First-principles data

* cubic Laves phase CeAl2: HSEsol volume 21.5 Å³/atom; vs measured: volume 21.74 Å³/atom (diffraction)
* LaIr2 in Fd-3m: PBE0 volume 18.8 Å³/atom; vs measured: volume 18.92 Å³/atom (diffraction)
* CePt in Cmcm: rev-vdW-DF2 volume 23.2 Å³/atom; vs measured: volume 23.78 Å³/atom (diffraction)
* (NH4)6Sb4(SO4)3F12 in P3: BLYP (remark: it relaxed far from the starting structure) volume 11.9 Å³/atom
* A15 Zr3Au: HSE06+D3 volume 19.7 Å³/atom; vs measured: volume 20.64 Å³/atom (diffraction)
* skutterudite LaOs4Sb12: MS2 volume 23.8 Å³/atom
* AgBiP2Se6 in R-3: OFR2 volume 25.6 Å³/atom; vs measured: volume 25.30 Å³/atom (293 K, diffraction)
* alpha-MgH2 in P42/mnm: LAK volume 10.1 Å³/atom; vs measured: volume 10.27 Å³/atom (diffraction)
* VMoO5 in P4/n: PBE0 volume 14.6 Å³/atom; vs measured: volume 13.30 Å³/atom (diffraction)
* KEuSiS4 in P21: BLYP volume 28.7 Å³/atom; vs measured: volume 24.64 Å³/atom (170 K, diffraction)
* GdIn3 in Pm-3m: HSE06+D3 volume 23.4 Å³/atom
* CsOH in Cmc21: optB88-vdW volume 18.4 Å³/atom
* pyrite-type NiS2: r2SCAN meta-GGA volume 15.4 Å³/atom; vs measured: volume 15.33 Å³/atom (diffraction)
* calcite-type FeBO3 in R-3c: r2SCAN+D3 (remark: D3 may have made this false) volume 9.1 Å³/atom; vs measured: volume 8.95 Å³/atom (diffraction)
* half-Heusler LuPtBi in F-43m: HSEsol volume 23.5 Å³/atom
* K2Si2O5 in Cc: r2SCAN meta-GGA volume 15.3 Å³/atom; vs measured: volume 15.15 Å³/atom (150 K, diffraction)